Calculated properties

orthorhombic ScPt2Zn3 in Cmmm | r²SCAN | unit-cell parameter a: 5.111 Å | unit-cell parameter b: 8.830 Å | lattice parameter c: 4.284 Å | mass density: 10.84 g/cm3 | mean NN distance: 2.632 Å | avg. distance from Sc to its 6 NNs: 2.947 Å
cubic KBaSb in F-43m | r²SCAN | unit-cell parameter a: 8.248 Å | mass density: 3.529 g/cm3 | mean NN distance: 3.572 Å
trigonal MgCdHg4Te6 in P3m1, (0001)-plane biaxial strain: +1.5% | r²SCAN | unit-cell parameter a: 4.709 Å | lattice parameter c: 22.36 Å | mass density: 6.592 g/cm3 | mean NN distance: 2.844 Å | shortest Te–X distance (X in the first shell): 2.807 Å | longest Te bond length in the first coordination shell: 2.869 Å
orthorhombic Ni5Al3 in Cmmm, (100)-plane biaxial strain: -1% | r²SCAN | unit-cell parameter a: 6.676 Å | unit-cell parameter b: 7.317 Å | lattice parameter c: 3.688 Å | mass density: 6.902 g/cm3 | mean NN distance: 2.429 Å | shortest Ni–X distance (X in the first shell): 2.377 Å [observed: unstrained Ni5Al3 (Cmmm): density 6.7 g/cm³]
pyrite-type SnN2 | r²SCAN | unit-cell parameter a: 5.087 Å | mass density: 7.404 g/cm3 | mean NN distance: 1.722 Å | mean nearest-neighbour distance of N: 1.483 Å [observed: a = 5.068 Å]
rhombohedral ordered In0.25Al0.75As0.5Sb0.5 in R3m, (0001)-plane biaxial strain: -3% | HSE | unit-cell parameter a: 4.138 Å | lattice parameter c: 42.52 Å | mass density: 4.654 g/cm3 | mean NN distance: 2.534 Å | shortest As–X distance (X in the first shell): 2.446 Å | longest As bond length in the first coordination shell: 2.645 Å
tetragonal Rb2In2PbSn in P4mm | r²SCAN | unit-cell parameter a: 4.955 Å | lattice parameter c: 8.946 Å | mass density: 5.492 g/cm3 | mean NN distance: 3.279 Å | avg. distance from Rb to its 9 NNs: 3.842 Å
rhombohedral SrTl2O2 in R-3m | rVV10 | unit-cell parameter a: 3.667 Å | lattice parameter c: 27.51 Å | mass density: 8.218 g/cm3 | mean NN distance: 2.579 Å | avg. distance from Tl to its 3 NNs: 2.626 Å